compound & symmetry & case & method & remark & result & experiment \\
\hline
Cr3Li2O8Se & #166 & lattice fixed to that of Li2Cr3TeO8 & DFT-PBEsol & - & largest on-site spin moment 2.625 μ_B & - \\
CuF12Ni5 & #65 & - & DFT-r2SCAN & - & largest on-site spin moment 1.750 μ_B & - \\
MnO4Ti & #65 & - & LDA+U & not the ground state & largest on-site spin moment 2.940 μ_B & - \\
Ca2Cr3MnO9 & #11 & - & DFT-r2SCAN & - & largest on-site spin moment 4.020 μ_B & - \\
cubic CuO4Rh2 & - & - & DFT-PBE & - & largest on-site spin moment 0.165 μ_B & CuO4Rh2 (I41/amd): ordered moment 0.56 μB (for Cu, reduced by quantum fluctuations, at 4 K, by neutron diffraction, on a powder) \\
Cr2O3 & R-3c & - & DFT-PBEsol & not the ground state; doubtful & largest on-site spin moment 2.415 μ_B & ordered moment 2.8 μB (for Cr, 4.2 K) \\
NiCO3 & R-3c & +4.5% shear strain between [11-20] and [1-100] & LDA+U & - & largest on-site spin moment 1.666 μ_B & NiCO3 (R-3c): ordered moment 1.9 μB (for Ni, at 4.5 K, by neutron diffraction, on a powder) \\
MnO6Sr3Tl & #15 & - & PBE+U & - & largest on-site spin moment 3.840 μ_B & - \\
Al4FeHgSe8 & #216 & - & DFT-HSE06 & - & largest on-site spin moment 3.529 μ_B & - \\
AlCrFeSb & #4 & uniaxial strain ∥ [001]: +2% & DFT-PBE & - & largest on-site spin moment 2.152 μ_B; E_strain 2.646 meV atom⁻¹; σ (uniaxial, tension positive) 2.722 GPa & - \\
MnO4Rh2 & #227 & shear strain of +6.75% between the [001] and [110] directions & PBE0 & doubtful: differences from other cells or methods may come from unequal k-meshes, smearings or other settings & largest on-site spin moment 4.036 μ_B & - \\
MnPS3 & C2/m & -0.8% biaxial strain in the (001) plane & DFT (LDA) & - & largest on-site spin moment 4.132 μ_B & unstrained MnPS3 (monoclinic layered, antiferromagnetic, C2/m): ordered moment 4.43 μB (for Mn, neutron powder diffraction) \\
Al3Co14Eu2 & #166 & - & PBE+U & - & largest on-site spin moment 6.710 μ_B & - \\
cubic CsF3Mn & - & - & DFT-PBEsol & - & largest on-site spin moment 4.161 μ_B & ordered moment 4.77 μB (for Mn, 10 K, neutron powder diffraction) \\
F12MnSb2 & - & isolated sheet, uniaxially strained in-plane by +0.75%, normal to a shortest lattice vector & DFT-r2SCAN & - & largest on-site spin moment 4.258 μ_B; E_strain 0.087 meV atom⁻¹; uniaxial stress as force per unit width (positive for tension) 0.228 N/m & - \\
CdCrF4 & #140 & shear strain of +3% between the [110] and [001] directions & LDA+U & - & largest on-site spin moment 3.764 μ_B & - \\
La4TiCr2O12 & R-3 & - & PBE+U & - & largest on-site spin moment 2.050 μ_B & - \\
Ca2MnO6Ti & #123 & - & AM05 & not the ground state & largest on-site spin moment 2.458 μ_B & - \\
CoO4Y2 & #64 & - & PBE+U & - & largest on-site spin moment 2.610 μ_B & - \\
CaCr2F10 & #5 & - & PBE+U & - & largest on-site spin moment 2.020 μ_B & - \\
Fe3GaO6 & #146 & lattice fixed to that of InFe3O6 & DFT-HSE06 & - & largest on-site spin moment 4.181 μ_B & - \\
CuF6MnV & #102 & - & DFT-HSE06 & - & largest on-site spin moment 4.638 μ_B & - \\
Li4GdCu5Cd2 & P4/mbm & - & PBE+U & - & largest on-site spin moment 7.090 μ_B & - \\
O8Ti3V & #8 & ε_biax = -0.5% in the (001) plane & DFT-PBE & - & largest on-site spin moment 0.701 μ_B; E_strain 0.532 meV atom⁻¹; mean in-plane stress σ∥ (positive = tensile) -1.310 GPa & - \\